Computed values

At the r²SCAN level, Cu1 Mo1 O4 (space group C2/c) shows a crystallographic density D_x of 5.331 g/cm³, a mean distance to the closest neighbouring atom of 1.832 Å, an a of 10.53 Å, a cell parameter along the b axis of 6.188 Å, a unit-cell parameter c of 4.682 Å and an angle between the a and c axes of the conventional cell of 114.2 deg.
According to HSE, La2 Mg1 O6 Si1 (space group R-3) has a crystallographic density D_x of 6.445 g/cm³, a mean distance to the closest neighbouring atom of 1.953 Å, an a of 5.390 Å, a unit-cell parameter c of 13.09 Å and a mean distance between the silicon site and the 6 closest atoms of 1.793 Å.
At the r²SCAN level, As6 B3 Ga2 In1 (space group P3m1) shows a crystallographic density D_x of 5.402 g/cm³, a mean distance to the closest neighbouring atom of 2.233 Å, an a of 3.716 Å, a unit-cell parameter c of 18.92 Å and a mean distance between the boron site and the 4 closest atoms of 2.207 Å.
According to GGA-PBEsol, Mg1 S4 Sn3 (space group Pm-3m) has a crystallographic density D_x of 4.716 g/cm³, a mean distance to the closest neighbouring atom of 2.819 Å, an a of 5.637 Å and a mean distance between the magnesium site and the 6 closest atoms of 2.819 Å.
According to r²SCAN, Cu1 Pd1 Sn6 (space group R-3) has a crystallographic density D_x of 7.680 g/cm³, a mean distance to the closest neighbouring atom of 2.646 Å, an a of 6.410 Å, a unit-cell parameter c of 16.08 Å and a mean distance between the copper site and the 6 closest atoms of 2.640 Å.
According to r²SCAN, S4 Sn1 W1 (space group P-4m2) has a crystallographic density D_x of 5.756 g/cm³, a mean distance to the closest neighbouring atom of 2.473 Å, an a of 7.055 Å, a unit-cell parameter c of 9.988 Å and a mean distance between the tungsten site and the 6 closest atoms of 2.463 Å.
At the r²SCAN+D3(BJ) level, GeCl2F3I (space group Cmce) shows a crystallographic density D_x of 3.386 g/cm³, a mean distance to the closest neighbouring atom of 2.037 Å, an a of 6.404 Å, a cell parameter along the b axis of 8.397 Å, a unit-cell parameter c of 23.88 Å and a mean distance between the germanium site and the 3 closest atoms of 1.691 Å.
According to r²SCAN, In4 Nb1 Rh6 Ti1 (space group Cmmm) has a crystallographic density D_x of 10.37 g/cm³ and a mean distance to the closest neighbouring atom of 2.713 Å.
At the GGA-PBEsol level, Co1 Nb15 (space group Cmmm) shows a crystallographic density D_x of 8.857 g/cm³, a mean distance to the closest neighbouring atom of 2.755 Å, an a of 6.477 Å, a cell parameter along the b axis of 9.305 Å, a unit-cell parameter c of 9.036 Å and a mean distance between the niobium site and the 8 closest atoms of 2.810 Å.
At the r²SCAN level, Ba1 S3 Ti1 (space group Pm-3m) shows a crystallographic density D_x of 4.173 g/cm³, a mean distance to the closest neighbouring atom of 2.609 Å, an a of 4.820 Å and a mean distance between the sulfur site and the 2 closest atoms of 2.410 Å.
According to HSE, CaCl2-type SnO2 has a crystallographic density D_x of 6.921 g/cm³, a mean distance to the closest neighbouring atom of 2.060 Å, an a of 4.758 Å, a cell parameter along the b axis of 4.760 Å, a unit-cell parameter c of 3.193 Å and a mean distance between the tin site and the 6 closest atoms of 2.061 Å. In the lab, SnO2 (cassiterite, P42/mnm) shows a density of 6.99 g/cm³ (gem-quality mineral).
At the GGA-PBEsol level, Mn3Cu5 (space group P2/m) shows a crystallographic density D_x of 8.508 g/cm³, a mean distance to the closest neighbouring atom of 2.502 Å, an a of 5.149 Å, a cell parameter along the b axis of 3.528 Å, a unit-cell parameter c of 5.186 Å and an angle between the a and c axes of the conventional cell of 91.17 deg.
According to GGA-PBEsol, Ag3Zn (space group Pm-3m) has a crystallographic density D_x of 10.10 g/cm³, a mean distance to the closest neighbouring atom of 2.828 Å, an a of 3.999 Å and a mean distance between the zinc site and the 12 closest atoms of 2.828 Å.
At the GGA-PBEsol level, Cu2InGa4 (space group C2/m) shows a crystallographic density D_x of 7.259 g/cm³, a mean distance to the closest neighbouring atom of 2.548 Å, an a of 8.320 Å, a cell parameter along the b axis of 5.184 Å, a unit-cell parameter c of 5.945 Å and an angle between the a and c axes of the conventional cell of 111.7 deg.
According to GGA-PBEsol, Fe1 O1 (space group I4/mmm) (remark: not the ground state) has a crystallographic density D_x of 6.166 g/cm³, a mean distance to the closest neighbouring atom of 2.075 Å, an a of 2.934 Å, a unit-cell parameter c of 4.494 Å and a mean distance between the oxygen site and the 6 closest atoms of 2.132 Å. When Fe1 O1 (Fm-3m) is measured, the density is 5.8 g/cm³ (293 K).
At the GGA-PBEsol level, Cr1 F6 Ga1 (space group R-3) shows a crystallographic density D_x of 4.189 g/cm³, a mean distance to the closest neighbouring atom of 1.902 Å, an a of 4.956 Å and a unit-cell parameter c of 13.18 Å.
According to GGA-PBEsol, C1 Gd2 (space group R-3m) has a crystallographic density D_x of 7.974 g/cm³, a mean distance to the closest neighbouring atom of 2.468 Å, an a of 3.589 Å, a unit-cell parameter c of 18.29 Å and a mean distance between the gadolinium site and the 3 closest atoms of 2.468 Å.
According to r²SCAN+D3(BJ), Hf1 Te6 Ti2 (space group P-31c) has a crystallographic density D_x of 6.830 g/cm³, a mean distance to the closest neighbouring atom of 2.787 Å, an a of 6.661 Å and a unit-cell parameter c of 13.16 Å.
At the r²SCAN level, Au2I4BrCl (space group Pm) shows a crystallographic density D_x of 5.774 g/cm³, an a of 4.354 Å, a cell parameter along the b axis of 12.43 Å, a unit-cell parameter c of 5.597 Å, an angle between the a and c axes of the conventional cell of 105.2 deg and a mean distance between the gold site and the 4 closest atoms of 2.815 Å.
According to r²SCAN, TaVNi8 (space group Pmmm) has a crystallographic density D_x of 10.21 g/cm³, a mean distance to the closest neighbouring atom of 2.459 Å, an a of 2.568 Å, a cell parameter along the b axis of 3.503 Å, a unit-cell parameter c of 12.68 Å and a mean distance between the tantalum site and the 12 closest atoms of 2.605 Å.
At the GGA-PBEsol level, bcc Fe (space group Im-3m) (ε_biax = +3% in the (110) plane) shows a crystallographic density D_x of 8.283 g/cm³, a mean distance to the closest neighbouring atom of 2.400 Å, a shortest Fe–neighbor distance in the first coordination shell of 2.400 Å, a distance from Fe to its farthest first-shell neighbor of 2.484 Å and a strain along the (110) plane normal of -2.244 %. As measured, unstrained Fe (alpha, Im-3m) has a density of 7.874 g/cm³.
At the r²SCAN level, Ga (space group R-3m) shows a crystallographic density D_x of 5.334 g/cm³, a mean distance to the closest neighbouring atom of 2.520 Å, an a of 7.004 Å, a unit-cell parameter c of 18.39 Å and an average first-shell bond length around the Ga site of 2.631 Å. When Ga (face-centred orthorhombic, Cmce) is measured, the density is 5.91 g/cm³ (293 K).
At the HSE06+D3 level, GeH8 (space group I-4m2) (at 1 GPa) shows a crystallographic density D_x of 1.443 g/cm³, a mean distance to the closest neighbouring atom of 1.177 Å and a mean distance between the germanium site and the 4 closest atoms of 1.522 Å.
According to r²SCAN, CsRb3Pb2Sb4 (space group Amm2) has a crystallographic density D_x of 4.823 g/cm³, a mean distance to the closest neighbouring atom of 3.300 Å, an a of 6.291 Å, a cell parameter along the b axis of 7.124 Å, a unit-cell parameter c of 19.83 Å and a mean distance between the lead site and the 4 closest atoms of 3.215 Å.
According to GGA-PBEsol, Ag1 Cd1 Ti4 (space group Pmmn) has a crystallographic density D_x of 6.671 g/cm³, a mean distance to the closest neighbouring atom of 2.792 Å, an a of 2.848 Å, a cell parameter along the b axis of 12.69 Å, a unit-cell parameter c of 5.670 Å and a mean distance between the silver site and the 12 closest atoms of 2.940 Å.
At the r²SCAN level, Al1 Cu1 Se3 Zn1 (space group Cm) shows a crystallographic density D_x of 4.914 g/cm³, a mean distance to the closest neighbouring atom of 2.376 Å, an a of 6.880 Å, a cell parameter along the b axis of 11.94 Å, a unit-cell parameter c of 6.856 Å and an angle between the a and c axes of the conventional cell of 109.5 deg.
According to r²SCAN, W3Au (space group Pm-3n) has a crystallographic density D_x of 19.38 g/cm³, a mean distance to the closest neighbouring atom of 2.596 Å, an a of 5.043 Å and a mean distance between the tungsten site and the 14 closest atoms of 2.930 Å.
At the HSE06+D3 level, C6H17BiN2O5 (space group P-1) shows a crystallographic density D_x of 2.467 g/cm³, a mean distance to the closest neighbouring atom of 1.137 Å, an a of 7.049 Å, a cell parameter along the b axis of 9.086 Å, a unit-cell parameter c of 9.321 Å and a mean distance between the bismuth site and the 4 closest atoms of 1.987 Å.
According to GGA-PBEsol, half-Heusler NdNiBi has a crystallographic density D_x of 9.948 g/cm³, a mean distance to the closest neighbouring atom of 2.816 Å, an a of 6.503 Å and a mean distance between the neodymium site and the 4 closest atoms of 2.816 Å.
At the GGA-PBEsol level, Ir3Cu5 (space group P4mm) shows a crystallographic density D_x of 14.77 g/cm³, a mean distance to the closest neighbouring atom of 2.550 Å, an a of 3.745 Å, a unit-cell parameter c of 7.168 Å and a mean distance between the iridium site and the 12 closest atoms of 2.638 Å.
At the GGA-PBEsol level, Ba1 Cu1 F1 S1 (space group P4/nmm) shows a crystallographic density D_x of 5.736 g/cm³, a mean distance to the closest neighbouring atom of 2.490 Å, an a of 4.037 Å, a unit-cell parameter c of 8.951 Å and a mean distance between the sulfur site and the 4 closest atoms of 2.396 Å. Measurements on it find a = 4.123, c = 9.033 Å.
According to GGA-PBEsol, Fe1 Pb2 Se1 Te2 (space group C2/m) has a crystallographic density D_x of 8.009 g/cm³.